At the r2SCAN level, half-Heusler MgCuSn shows a least plasma energy over polarisations of 7.11 eV, a ratio of the second-greatest to the greatest of the three principal plasma energies of 1, a share of sunlight that a flat surface absorbs of 32 %, a transmittance of daylight through a film 10 nm thick of 69 %, a plasmonic quality −ε1/ε2 at 633 nm of 1.15 and a reflectance at 633 nm of 52 %.
According to r2SCAN, Li₄ScTi₃O₈ (P-4m2, no. 115) (remark: the magnetic order is undecided) has a magnetic moment of 0.01 μB/atom.
At the Boltzmann equation in r²SCAN, with Ga's mass set to 27 level, Cr4Ga (R-3m) (temperature: 300, mass of: Ga, mass: 27.0) (remark: without scattering by spins) shows a lattice thermal conductivity along b at 300 K by the Boltzmann equation in r2SCAN, with one element's mass changed of 35.53 W/(m K) and a lattice thermal conductivity along c at 300 K by the Boltzmann equation in r2SCAN, with one element's mass changed of 34.76 W/(m K).
At the DD-RSH-CAM with spin-orbit coupling level, CuBO₂ (I-4m2, no. 119) shows a calculated band gap of 4.05 eV.
At the r2SCAN level, Fe₃Co₂Ir₃ (P4mm, no. 99) shows a bulk modulus of 234 GPa.
At the HSE06 level, SrLaAlSiO6 (F-43m) (temperature: 300) shows a lattice thermal conductivity in its best direction at 300 K by the Boltzmann equation in HSE06 of 12.38 W/(m K), a mean lattice thermal conductivity with one isotope of each element at 300 K by the Boltzmann equation in HSE06 of 12.42 W/(m K), a share of the heat-carrying phonons' scattering that is by four-phonon collisions at 300 K by the Boltzmann equation in HSE06 of 6.0 %, a free path beyond which half of the heat is carried at 300 K by the Boltzmann equation in HSE06 of 25.5 nm, a lattice thermal conductivity along a at 300 K by the Boltzmann equation in HSE06 of 12.38 W/(m K) and a lattice thermal conductivity along b at 300 K by the Boltzmann equation in HSE06 of 12.38 W/(m K).
According to HSE06, CuGeSbTeSe₂ (R3m, no. 160) has a calculated band gap of 0.54 eV.
At the r2SCAN level, Al₂Ti₃O₉ (C2/c, no. 15) shows an electronic permittivity by r2SCAN of 5.36.
At the a symmetry test for piezoelectricity level, TaO(AsO₄) (P4/n, no. 85) shows a largest coupling of a longitudinal thickness vibration of 0.0 %, a largest longitudinal piezoelectric strain coefficient of 0.0 pC/N, a size of the longitudinal piezoelectric coefficient d along c of 0.0 pC/N, a largest longitudinal piezoelectric stress coefficient of 0.00 C/m², a largest transverse coefficient e31,f of a clamped film of 0.00 C/m² and a largest longitudinal piezoelectric voltage coefficient of 0.0 mV m/N.
According to r²SCAN+rVV10, LiCa₅BiS₂F₁₀ (I4mm, no. 107) has a formation energy of -3.55 eV/atom.
According to r²SCAN+U, AlMoO₃ (P-6m2, no. 187) has a largest atomic moment of 1.77 μB, a magnetisation of 0.00 T and a lead of parallel spins over the best other order of -99 meV per magnetic atom.
According to G0W0@r²SCAN, Y₂ScCS₂ (P6₃/mmc, no. 194) (start: r²SCAN) has a lifetime of electrons at 2 eV by G0W0 of 3.5 fs, an inelastic mean free path of electrons at 2 eV by G0W0 of 0.7 nm, a lifetime of holes at 2 eV by G0W0 of 7.1 fs, an inelastic mean free path of holes at 2 eV by G0W0 of 1.4 nm and an inelastic mean free path of electrons at 5 eV by G0W0 of 0.5 nm.
At the the spin-polarised Bethe-Salpeter equation (on G0W0's levels from HSE06) level, NiH10As4O16 (P-1) shows an energy of the lowest d-d exciton by the Bethe-Salpeter equation of 0.43 eV.
At the r²SCAN+rVV10 level, the (11-28) surface of magnesium telluride (P6₃/mmc, no. 194) shows an ionization potential of 5.21 eV.
At the r2SCAN level, π-tin selenide (P2₁3, no. 198) (without spin polarization) shows a volume of 28.9 Å³/atom. As measured, SnSe (Fm-3m) has a volume of 27.27 Å³/atom (diffraction).
At the PBEsol level, V₂BS (P6₃/mmc, no. 194) shows a calculated band gap of 0.00 eV.
According to r²SCANh, rhombohedral lanthanum aluminate has a calculated band gap of 5.21 eV. Experimentally, LaAlO3 (R-3c) has a band gap of 5.6 eV (single crystal, optical measurement).
At the r²SCAN+U level, Cr₂TiV₂O₁₀ (Pc, no. 7) shows a volume of 10.0 Å³/atom.
According to Boltzmann equation in PET-MAD, on a structure that the potential relaxed and DFT didn't, calcium pyroarsenate (P4₁2₁2, no. 92) (temperature: 300) has a mean lattice thermal conductivity at 300 K by the Boltzmann equation in a learned potential of 2.62 W/(m K), a lattice thermal conductivity in its best direction at 300 K by the Boltzmann equation in a learned potential of 2.67 W/(m K), a lattice thermal conductivity in its worst direction at 300 K by the Boltzmann equation in a learned potential of 2.51 W/(m K), a ratio of the best direction's lattice thermal conductivity to the worst's at 300 K by the Boltzmann equation in a learned potential of 1.06, a mean lattice thermal conductivity with one isotope of each element at 300 K by the Boltzmann equation in a learned potential of 2.62 W/(m K) and a mean width of the phonons, as a share of their frequency, at 300 K by the Boltzmann equation in a learned potential of 2.63 %.
At the r2SCAN level, the (01-18) surface of BiScTe₂ (R-3m, no. 166) (remark: perhaps lowered by a distortion) shows a surface energy of 0.01 J/m2.
At the r²SCAN+rVV10 level, PbSn₂S₅ (Pnma, no. 62) shows a magnetic moment of 0.00 μB/atom.
At the linear response in r²SCAN level, Ti₄GaN₂ (Cmcm, no. 63) shows an electron-phonon coupling λ of 0.31.
According to r²SCAN+rVV10, Te₃Se₄ (C2/c, no. 15) has a formation energy of 0.06 eV/atom.
At the r2SCAN level, HgGa₂SiSb₄ (I-42m, no. 121) shows a density of 6.01 g/cm³, an energy above competing phases of 56 meV/atom and a cohesive energy of 2.69 eV/atom.
At the HSE06+D3 level, ZnIn₂SiSb₄ (I-42m, no. 121) shows a volume of 29.7 Å³/atom.
According to r²SCAN, harmonic, zinc metasilicate (R3c, no. 161) has a lowest optical phonon at Γ (negative if imaginary) by r2SCAN of 105 cm⁻¹, a highest phonon at Γ without the LO shift by r2SCAN of 842 cm⁻¹, a lowest phonon among the waves that double the cell (negative if imaginary) by r2SCAN of 94 cm⁻¹, a most imaginary phonon (negative, or 0 if there is none) by r2SCAN of 0 cm⁻¹, a top of the phonon spectrum by r2SCAN of 883 cm⁻¹ and a mean phonon frequency by r2SCAN of 449 cm⁻¹.
At the r2SCAN level, Ti₁₀Ta₅C₁₂ (R3, no. 146) shows a volume of 11.3 Å³/atom.
At the r2SCAN level, CaAl₃ (R-3m, no. 166) shows a ratio of the second-greatest to the greatest of the three principal plasma energies of 1, a share of sunlight that a flat surface absorbs of 29 %, a transmittance of daylight through a film 10 nm thick of 18 %, a plasmonic quality −ε1/ε2 at 350 nm of 1.05, a reflectance at 350 nm of 71 % and a contrast of the reflectance between polarisations at 350 nm of 8 points.
At the r2SCAN level, AgZn2GaTe4 (I-42m) shows a density of 5.74 g/cm³, an energy above competing phases of 5 meV/atom and a cohesive energy of 2.67 eV/atom.
At the Boltzmann equation in r²SCAN level, IrPTe (R3, no. 146) (temperature: 300) shows a mean lattice thermal conductivity in r2SCAN at 300 K of 31.2 W/(m K), a lattice thermal conductivity in its worst direction at 300 K by the Boltzmann equation in r2SCAN of 30.69 W/(m K), a ratio of the best direction's lattice thermal conductivity to the worst's at 300 K by the Boltzmann equation in r2SCAN of 1.05, a mean width of the phonons, as a share of their frequency, at 300 K by the Boltzmann equation in r2SCAN of 0.19 % and a share of the lattice thermal conductivity that is tunnelling between modes at 300 K by the Boltzmann equation in r2SCAN of 0.15 %.
According to HSE06, HfSeS (P3m1, no. 156) has a least vertical distance from the electrons' band to the next, near its edge, in HSE06, up to 5 eV of 2.71 eV and a mean electron mass within the layers in HSE06 of 0.43 mₑ.
According to HSE06, PdCrNbO₆ (P-42₁m, no. 113) has a calculated band gap of 1.25 eV.